Computed values

- MoRh3Ga2 in P4/mmm: DFT-PBEsol single-crystal elastic constant C33 285.7 GPa, single-crystal elastic constant C44 129.6 GPa, polycrystalline Poisson's ratio ν (Hill average) 0.317, polycrystalline P-wave velocity 5.824 km/s, shear sound speed (polycrystalline) 3.012 km/s, elastic-constant Debye temperature T_D 419.7 K
- SnLi₂O₃ in Cmmm, uniaxially strained by +1.2% along [100]: GLLB-SC calculated band gap E_g 4.95 eV
- Rb2LiBi in Cmcm: SG4 ΔH_f -0.36 eV/atom
- FeRhSrB₂ in I-4m2: DFT-r2SCAN (remark: doubtful: a missing or small moment may come from starting with too little spin, or none) ΔH_f -0.28 eV/atom
- Cu₂GaScO₄ in P-6m2, superlattice period 2 + 2: DFT-r2SCAN calculated density 5.331 g cm⁻³, average nearest-neighbor distance 1.895 Å, lattice parameter a 3.099 Å, cell length c 22.90 Å, average nearest-neighbor distance around Sc (CN = 6) 2.087 Å, average nearest-neighbor distance around Ga (CN = 6) 2.034 Å
- H₂AlCl₅ in P1: DFT (LDA) (remark: without LO-TO splitting) highest optical phonon frequency at Γ 2317 cm^-1
- Zn₃Hg₂MgTe₆ in P3m1, uniaxially strained by -1.2% along [0001]: PET-OMAD-S+D3(BJ) (machine-learned potential) atomic volume 29.7 Å³/atom
- Ta₂SrO₆ in C2/m: DFT-r2SCAN atomic volume 14.7 Å³/atom; vs lab value: Ta2SrO6 (Pnma): volume 13.12 Å³/atom (diffraction)